First-principles data

Al5 La2 O24 Sr6 Ta3 (space group R-3m) by HSE → calculated band gap 5.05 eV
Co3 Si2 U1 (space group C2/m) by GGA-PBEsol → calculated band gap 0.00 eV
Ba2GeN (space group P21/c) by r2SCAN+rVV10 → calculated band gap 0.12 eV
Mo3 Na1 Se3 (space group P6_3/m) by r2SCAN+rVV10 → calculated band gap 0.00 eV
Rb1 Sb2 Se4 (space group P-1) by an optimally tuned hybrid with spin-orbit coupling → calculated band gap 1.76 eV
Au1 O8 Tm1 W2 (space group P2/c) by HSE (remark: 4f levels left out) → calculated band gap 2.97 eV
orthorhombic SnWO4 by HSE → calculated band gap 1.92 eV [experiment: band gap = 1.7 eV (α, approximate)]
F1 N1 Th1 (space group R-3m) by DD-r2SCANH with spin-orbit coupling → calculated band gap 3.88 eV [experiment: band gap = 3.0 eV (approximate experimental value)]
HfNb8B12 (space group Immm) by r²SCAN → calculated band gap 0.00 eV
TlLaTe2 (space group R-3m) by HSE → calculated band gap 1.35 eV
Co1 Si2 Ti2 (space group C2/m) by r²SCAN → calculated band gap 0.00 eV
Ge1 Ra4 Se8 Si1 (space group Pmc2_1) by HSE → calculated band gap 2.55 eV
Al2 P1 Sb1 (space group P-4m2) by HSE → calculated band gap 1.24 eV
beta-LaSc3(BO3)4 (space group R32) by HSE → calculated band gap 6.39 eV
SrIn2Te2Se2 (space group Cccm) by DD-RSH-CAM with spin-orbit coupling → calculated band gap 2.42 eV
O32 Si7 Sr16 W1 (space group P1) by r2SCAN0 → calculated band gap 3.96 eV
SrCo12O19 (space group P63/mmc) by HSE → calculated band gap 0.88 eV
Mg4 O5 Zn1 (space group I4/m) by HSE → calculated band gap 5.25 eV
Fe14 Ga1 Si1 (space group P4/mmm) by r²SCAN → calculated band gap 0.00 eV
La1 O4 Y1 (space group Cm) by r2SCAN+rVV10 → calculated band gap 4.10 eV
Ge1 Se3 Y4 (space group I4/mmm) by r²SCAN → calculated band gap 0.00 eV
MoAs2O7 (space group P21/c) by HSE → calculated band gap 3.77 eV
BeGa2S4 (space group I-42m) by DD-r2SCANH with spin-orbit coupling → calculated band gap 3.93 eV
Br6 In2 Sn1 (space group P-1) by HSE → calculated band gap 2.70 eV